Crystal, Symmetry, Case, Functional, Remark, Result, observed
CaTa2O6, C2/m, -, r2SCAN meta-GGA, -, cell volume per atom 13.8 Å3/atom, CaTa2O6 (Pnma): volume = 12.41 Å³/atom (diffraction)
Ca2Pt7GaSi3, I-4m2, "neutral v_Si center (5-fold site), 26-atom host supercell", DFT (PBEsol), -, density of states within about 0.4 eV of the Fermi energy 0.394 states/eV per atom, -
γ-Sn3N4, -, -, DFT-LDA, -, CBM effective mass 0.10 m₀, -
Ti4CSb2(001), I4/mmm, 21.0 Å slab, r2SCAN meta-GGA, -, WF 3.70 eV, -
CsZnAs, P-6m2, -, r2SCAN+SOC, -, cell volume per atom 30.7 Å3/atom, -
MnCrPt6, P4/mmm, -, DFT (PBEsol), -, volumetric mass density 18.36 g/cm^3; average nearest-neighbor distance ⟨d_NN⟩ 2.725 Å; mean bond length at the Mn site for 12-fold coordination 2.739 Å; mean bond length at the Cr site for 12-fold coordination 2.728 Å, -
WN, Pm-3m, -, r2SCAN meta-GGA, -, computed VBM–CBM gap 0.00 eV, -
BiSb3W2O12, Cm, -, DFT (PBEsol), -, ΔH_f -1.72 eV/atom, -
Au2AgAlTe4, I-42m, -, TM, -, density of states within about 0.4 eV of the Fermi energy 0.542 states/eV per atom, -
BaAg2, P6/mmm, "(11-20) surface, 7.2 Å film", DFT (PBEsol), -, γ_surf 0.70 J m⁻², -
ScTeI, -, freestanding sheet, MS0, -, E_vac − E_CBM 4.18 eV, -
Zn10STe9, P1, "neutral v_Te center (site 6 of 9), 40-atom host supercell", DFT-LDA, -, computed largest gap near E_F 0.797 eV; computed HOMO-LUMO gap 0.797 eV, -
Pd3Se, P1, -, r2SCAN meta-GGA, -, density of states within about 0.4 eV of the Fermi energy 0.456 states/eV per atom, -
Fe4Pt5Ni, P4/mmm, -, r2SCAN meta-GGA, -, C13 174.2 GPa; C33 307.2 GPa; C44 109.4 GPa; maximum local spin moment 3.298 μ_B; ν_H 0.320; polycrystalline P-wave velocity 4.721 km/s, -
Sc2InAlN4, P4/mmm, "neutral In vacancy, 32-atom cell, from the pure elements", r2SCAN+rVV10, doubtful: it includes the strain energy of another functional's geometry, E_form 4.65 eV, -
tetragonal SrHfO3, -, -, HSE06 hybrid DFT, -, computed largest gap near E_F 5.639 eV; computed HOMO-LUMO gap 5.639 eV, "SrHfO3 (cubic perovskite, Pm-3m): band gap = 6.1 eV"
Sr2CaZn9, C2/m, "neutral v_Sr center, 36-atom supercell, elemental reference states", AM05, doubtful: it includes the strain energy of another functional's geometry, E_form 2.71 eV, -
Cr3C2, R-3c, -, SG4, -, cell volume per atom 9.1 Å3/atom, Cr3C2 (Pnma): volume = 9.02 Å³/atom (diffraction)
Cu2SnTe3, Cm, "Ag_Cu center, site fraction 1/10", HSE06 hybrid DFT, -, density of states within about 0.4 eV of the Fermi energy 0.063 states/eV per atom, -
α-ZrSi(110), Pnma, 9.9 Å slab, SG4, -, computed VBM–CBM gap 0.00 eV, "bulk ZrSi (B27, Pnma): band gap = 0 eV (metallic, no gap)"
Rh2Ir3Pt3, C222, -, r2SCAN+SOC, -, density of states within about 0.4 eV of the Fermi energy 1.197 states/eV per atom; excess enthalpy over a mechanical mixture of I4/mmm RhPt3 and I4/mmm RhIr3 36.29 meV atom⁻¹, -
InGa2AlP4, P3m1, -, HSE06 hybrid DFT, -, lattice parameter along the a axis 3.930 Å; lattice constant c 12.98 Å; volumetric mass density 3.876 g/cm^3; average nearest-neighbor distance ⟨d_NN⟩ 2.390 Å; minimum distance between any two atoms 2.362 Å, -
Tl2S2Te, Cmc2_1, -, r2SCAN meta-GGA, -, lattice parameter along the a axis 7.451 Å; lattice parameter b 10.51 Å; lattice constant c 7.543 Å; volumetric mass density 6.752 g/cm^3; average nearest-neighbor distance ⟨d_NN⟩ 2.737 Å; minimum distance between any two atoms 2.433 Å, -
Hf3O(11-20), P6_322, 8.3 Å slab, r2SCAN+D3(BJ), doubtful: it includes the strain energy of another functional's geometry, γ_surf 2.92 J m⁻², -
Ni3Ge(100), I4/mmm, 3.6 Å slab, SCAN+rVV10, -, WF 4.84 eV, -
Be8PO7, Cm, distant dopant pair, HLE17, "doubtful: the run may have ended in a false, metastable or unconverged electronic or spin state", total magnetic moment per cell 2.001 μ_B; maximum local spin moment 0.394 μ_B, -
CaNi4O8, R-3m, "B_O center (site 1 of 2), site fraction 1/16", DFT (PBEsol), -, substitutional energy 1.61 eV, -
Ta6RhPt5(001), Immm, 11.8 Å slab, r2SCAN meta-GGA, -, γ_surf 2.77 J m⁻², -
Sc4CoCu3(110), P4/mmm, 4.5 Å slab, r2SCAN meta-GGA, -, net magnetization 0.05 μB per atom, -
TiNiAl2, P4/mmm, "neutral Ti-on-Ni antisite, 32-atom cell, from the pure elements", HSE06 hybrid DFT, doubtful: it includes the strain energy of another functional's geometry, E_form 2.23 eV, -
HfTiTe4, P-3m1, -, rev-vdW-DF2, -, density of states within about 0.4 eV of the Fermi energy 0.451 states/eV per atom, -
Rb2Ni3S4, Fmmm, -, HSE06 hybrid DFT, -, lattice parameter along the a axis 5.903 Å; lattice parameter b 9.952 Å; lattice constant c 14.06 Å, "a = 5.875, b = 9.926, c = 13.649 Å (powder XRD, on the paper's own axes)"